Task: estimate the HISS result for RuPt (No. 59).
Answer: volume 14.0 Å³/atom

Q: What does DFT-r2SCAN give for Ag₂AsS₃ (No. 44) (biaxially strained by -3% in the (100) plane)?
A: The volume is 21.5 Å³/atom.

Q: What does PET-OMAD-S (machine-learned potential) give for Cu₃ScIn₂O₆ (No. 12)?
A: The volume is 13.3 Å³/atom.

Task: estimate the Stillinger-Weber (force field) result for ordered HgS₀.₅Te₀.₅ (No. 31) (1.5 GPa).
Answer: volume 28.2 Å³/atom

Task: estimate the DFT-PBEsol result for LaSc₂Ga₃ (No. 123).
Answer: volume 20.4 Å³/atom

Q: What does DFT-PBEsol give for wurtzite magnesium selenide (No. 186) (biaxially strained by +0.75% in the (112̄0) plane)?
A: The volume is 26.3 Å³/atom.

When unstrained LiO (P63/mmc) is measured, the volume is 8.37 Å³/atom (diffraction).
Task: estimate the DFT (LDA) result for dilithium peroxide (No. 12) (uniaxial strain ε = -2.4% along [010]).
Answer: volume 8.5 Å³/atom

As measured, unstrained PbO2 (P42/mnm) has a volume of 13.88 Å³/atom (diffraction).
Q: What does DFT-PBEsol give for plumbic oxide (No. 12) (uniaxial strain ε = +2% along [010])?
A: The volume is 14.8 Å³/atom.

Q: What does PET-MAD-S 1.6 (machine-learned potential) give for ordered Mo₀.₅W₀.₅Al₂ (No. 65)?
A: The volume is 15.0 Å³/atom.

Q: What does DFT-r2SCAN give for VRu5 (Cmmm)?
A: The volume is 13.5 Å³/atom.

In experiments on NbSi2 (P6422), the volume is 14.60 Å³/atom (diffraction).
Task: estimate the SevenNet-0 (machine-learned potential) result for C40 niobium disilicide.
Answer: volume 14.8 Å³/atom

Task: estimate the DFT-PBEsol result for BaHfP₂O₈ (No. 164) (biaxially strained by +1.5% in the (0001) plane).
Answer: volume 15.2 Å³/atom